W (P6/mmm, hexagonal) | r2SCAN | frequency of the lowest Γ-point optical mode (negative values denote imaginary frequencies): -226.5 1/cm
Ni3Sn (P63/mmc, hexagonal), +1.6% biaxial strain parallel to (10-10), zero out-of-plane strain | r2SCAN | frequency of the lowest Γ-point optical mode (negative values denote imaginary frequencies): 98.54 1/cm
CoAs2 (P21/c), +0.5% uniaxial strain along [010] | r2SCAN | frequency of the lowest Γ-point optical mode (negative values denote imaginary frequencies): 105.9 1/cm | Tr(κL)/3 at 300 K: 26.04 W/(m·K) | isotopically pure lattice thermal conductivity κ_pure at 300 K, averaged over x, y and z: 26.04 W/(m·K); vs observed: unstrained CoAs2 (P21/c): thermal conductivity 11.7 W/(m K) (polycrystal, 300 K, total thermal conductivity)
ordered Cd0.375Zn0.625S (P3m1, trigonal) | PBEsol | frequency of the lowest Γ-point optical mode (negative values denote imaginary frequencies): 24.32 1/cm
InGa4P5 (I-4m2) | PBEsol | frequency of the lowest Γ-point optical mode (negative values denote imaginary frequencies): 61.96 1/cm | mean high-frequency relative permittivity: 10.86 | polarization-averaged long-wavelength refractive index: 3.295
Mg2CdZnO4 (Pmmm, orthorhombic) | rVV10 | frequency of the lowest Γ-point optical mode (negative values denote imaginary frequencies): 110.4 1/cm
Li2CdGeBr6 (R3, rhombohedral) | r2SCAN | frequency of the lowest Γ-point optical mode (negative values denote imaginary frequencies): 54.08 1/cm | mean high-frequency relative permittivity: 4.427 | polarization-averaged long-wavelength refractive index: 2.104 | Δn (ne − no): 0.017
Cd3Hg2Zn3S8 (P3m1), at 3 GPa | HSE06 | frequency of the lowest Γ-point optical mode (negative values denote imaginary frequencies): 17.30 1/cm
RhAlBr6 (C2, monoclinic) | SevenNet-0+D3(BJ) (machine-learned potential) | frequency of the lowest Γ-point optical mode (negative values denote imaginary frequencies): 54.27 1/cm
LaNi2As2 (I4/mmm), +1.5% biaxial strain in the (001) plane | PET-MAD-S 1.6 (machine-learned potential) | frequency of the lowest Γ-point optical mode (negative values denote imaginary frequencies): -50.97 1/cm
YCuAl5 (P4/mmm) | r2SCAN | frequency of the lowest Γ-point optical mode (negative values denote imaginary frequencies): 142.5 1/cm
MgRu2Al3 (P4/mmm, tetragonal) | PBEsol | frequency of the lowest Γ-point optical mode (negative values denote imaginary frequencies): 115.1 1/cm | ab-plane electron-phonon resistivity at 300 K: 7.113 μΩ-cm | c-axis electron-phonon resistivity at 300 K: 13.55 μΩ-cm | electron-phonon coupling constant λ: 0.156 | mean free path of electrons at 300 K: 22.97 nm
CaIrRuSn2 (I-4m2, tetragonal) | r2SCAN | frequency of the lowest Γ-point optical mode (negative values denote imaginary frequencies): 72.88 1/cm
ordered Mg0.2Cd0.8O (I4/m, tetragonal), -2% biaxial strain parallel to (100) | PBEsol | frequency of the lowest Γ-point optical mode (negative values denote imaginary frequencies): 99.13 1/cm
Ca2ZrSnN4 (P2/m, monoclinic) | HSE12s | frequency of the lowest Γ-point optical mode (negative values denote imaginary frequencies): 108.9 1/cm
Ta2Ti3CN4 (P-6m2, hexagonal) | PET-OMat-S (machine-learned potential) | frequency of the lowest Γ-point optical mode (negative values denote imaginary frequencies): 87.86 1/cm